C5H13Cl3N2Zn (P21): theory against experiment

Volume. Calculations give 10.84 Å³/atom with HSE06+D3, 10.38 Å³/atom with SevenNet-0+D3(BJ) (machine-learned potential), 10.67 Å³/atom with r2SCAN+D3(BJ), 10.77 Å³/atom with PET-MAD-S 1.6+D3(BJ) (machine-learned potential), 10.6 Å³/atom with r2SCAN+rVV10 and 10.71 Å³/atom with rVV10. Measurements give 11.21 Å³/atom (293 K, diffraction).